inverse spinel SnMg$_2$O$_4$ (space group Imma) was studied in DFT-r2SCAN, where its compression modulus equals 147 GPa.
Within DFT-r2SCAN, the aluminum tin oxide Al$_2$SnO$_5$ (space group C2/c) is found to have a compression modulus of 214 GPa.
GdMn3B2 (space group P6/mmm) was studied in DFT-r2SCAN, where its compression modulus equals 106 GPa.
Within DFT-r2SCAN, BaAl2O4 (space group Imm2) is found to have a compression modulus of 87 GPa.
Within DFT-r2SCAN, Ag2AuIn4Sn2 (space group I4/mmm) is found to have a compression modulus of 62 GPa.
LaNi3B2 (space group P6/mmm) was studied in DFT-r2SCAN, where its compression modulus equals 180 GPa.
the silver bismuth telluride AgBiTe$_2$ (space group P3m1) was studied in r2SCAN+rVV10, where its compression modulus equals 29 GPa.
the strontium thorium oxide SrThO$_3$ (space group Pnma) was studied in DFT-r2SCAN, where its compression modulus equals 119 GPa.
SrPdAs (space group P63/mmc) was studied in DFT-r2SCAN, where its compression modulus equals 71 GPa.
the magnesium aluminum silicide MgAl$_2$Si$_2$ (space group P$\bar{3}$m1) was studied in DFT-r2SCAN, where its compression modulus equals 70 GPa.
the europium platinum boride Eu$_3$Pt$_7$B$_2$ (space group R$\bar{3}$m) was studied in DFT-r2SCAN, where its compression modulus equals 153 GPa.
Within DFT-r2SCAN, intermetallic Ti$_3$FeOs$_4$ (space group Im$\bar{3}$m) is found to have a compression modulus of 265 GPa.
ZnSi$_4$C$_3$N$_2$ (space group Cmc2$_1$) was studied in DFT-r2SCAN, where its compression modulus equals 220 GPa.
orthorhombic ZnGeN2 (space group Pna21) was studied in DFT-r2SCAN, where its compression modulus equals 186 GPa.
Within DFT-PBE, the calcium rhodium arsenide CaRh$_6$As$_4$ (space group P$\bar{6}$m2) is found to have a compression modulus of 170 GPa.
In experiments on AlF3 (R-3c), the bulk modulus is 53.06 GPa (powder, 295 K, diamond-anvil X-ray diffraction). Within DFT-PBE, rhombohedral AlF$_3$ is found to have a compression modulus of 37 GPa.